Simulation summary

With RPBE, we obtain for Pd₅Cu₁₂As₆ in P31m (remark: +0.71 eV on another face) a DFT-RPBE adsorption energy E_ads of O of 0.99 eV.
With HSE, we obtain for TlHo₃(AsO₄)₄ in Pmmn (remark: 4f levels left out) a calculated band gap with SOC of 4.17 eV.
Calculations on an isolated Cu impurity in YB₂C₂ in P4/mbm with r²SCAN yield a Cu solution enthalpy of 2.09 eV, a solution enthalpy ΔH_sol of Cu at the solid solubility limit of 2.09 eV, a misfit volume of Cu of 0.7 Å^3 and an enthalpy of solution at saturation relative to that from the pure element of 0.00 eV.
With r²SCAN, we obtain for Sc₃FeC₄ in Immm a mass per unit volume of 4.42 g/cm^3, an E_compound − E_competing phases of -17 meV per atom, a cohesive energy of 6.40 eV atom⁻¹ and an electronic DOS g(EF) of 0.25 per eV per atom.
Calculations on Ba2As in R-3m with r²SCAN+rVV10 yield a sliding barrier ΔE_slide of 2.16 meV Å⁻² and a sliding barrier ΔE_slide (larger value if there are two inequivalent gaps) of 2.16 meV Å⁻².
With r²SCANh, we obtain for La₁₂AgTa₃O₂₈ in P2/m a calculated electronic band gap of 1.32 eV.
Calculations on CaGd₂Mg₂Si₃O₁₂ in I4₁/acd with r²SCAN yield a G of 90 GPa and an E-modulus of 227 GPa.
With r²SCAN, we obtain for CsGaSe2-mC64 in C2/c a formation enthalpy of -1.17 eV atom⁻¹.
With r²SCAN, we obtain for Ca₂Al₂Ge₂Te in P3m1 a V/N of 24.6 A^3/atom.
With r²SCAN, we obtain for Ba₂CaSnTe₄ in P2/m a V/N of 38.2 A^3/atom.
With derived from a search for surface states (r²SCAN), we obtain for Mg2TeS in P-4m2 (remark: may differ on a face or cut of like energy) a fraction of the bulk semilocal band gap retained at the surface of 100 %.
With r²SCAN, we obtain for NdGaO3 in R-3c a V/N of 11.5 A^3/atom. Experimentally, NdGaO3 (Pnma) has a volume of 11.44 Å³/atom (diffraction).
With r²SCAN, we obtain for Zn₃Al₆SiP₄Se₈(001) in I-42m a γ_surf of 0.50 J/m2.
Calculations on Ti₁₃Ta₂NbN₁₆ in P4/mmm with r²SCAN yield a G of 187 GPa and an E-modulus of 467 GPa.
With r²SCAN, we obtain for Mg₄W₁₃Ru₁₂(110) in I-43m a γ_surf of 2.64 J/m2.
Calculations on SrB₅C₂N₂H₃ in P1 with HSE yield a calculated electronic band gap of 3.15 eV.